{"formula": "InGaAlP3", "sg": "Cc", "xc": "PBE+D3(BJ)", "remark": "doubtful: it includes the strain energy of another functional's geometry", "energy relative to the Cm order with 71% unlike pairs [meV/atom]": -1.208}
{"formula": "klockmannite CuSe", "case": "at 2.5 GPa", "measured": "CuSe (P63/mmc) at ambient pressure: volume = 19.31 Å³/atom (diffraction)", "xc": "SevenNet-l3i5 (machine-learned potential)", "volume [Å³/atom]": 19.7}
{"formula": "BiGaSeTe2", "sg": "R3m", "xc": "PBE+D3(BJ)", "formation energy [eV/atom]": -0.24}
{"formula": "ScAl2N3", "sg": "Cm", "xc": "PBE", "electron effective mass [m_e]": 0.34}
{"formula": "Ga8Te2Se3S3", "sg": "P3m1", "xc": "PBE+D3(BJ)", "formation energy [eV/atom]": -0.52}
{"formula": "MoSSe", "sg": "P-6m2", "xc": "GFN1-xTB (tight binding)", "remark": "doubtful: it relaxed to a cell whose proportions differ from the given one's by over 8%", "electron effective mass [m_e]": 0.80}
{"formula": "Cu2SSe", "sg": "P3m1", "xc": "MACE-MPA-0 (machine-learned potential)", "formation energy [eV/atom]": -0.16}
{"formula": "wurtzite AlN", "measured": "volume = 10.43 Å³/atom (diffraction)", "xc": "LDA", "volume [Å³/atom]": 10.3}
{"formula": "ZrTi2", "sg": "P6/mmm", "case": "+1% equibiaxial strain in (0001)", "xc": "EAM (force field)", "energy relative to the unstrained cell [meV/atom]": 2.767, "mean in-plane stress, positive in tension [GPa]": 2.224}
{"formula": "B1 BeTe", "xc": "LDA", "density of states within about 0.2 eV of the Fermi level [states/eV per atom]": 0.297, "mean Fermi velocity [10⁵ m/s]": 6.632}
{"formula": "W3MoC4", "sg": "Imm2", "case": "+1.5% [100] uniaxial strain", "xc": "MACE-MPA-0 (machine-learned potential)", "volume [Å³/atom]": 10.3}
{"formula": "HfZrTi2O8", "sg": "I-4", "xc": "optB88-vdW", "computed smallest direct gap [eV]": 3.249}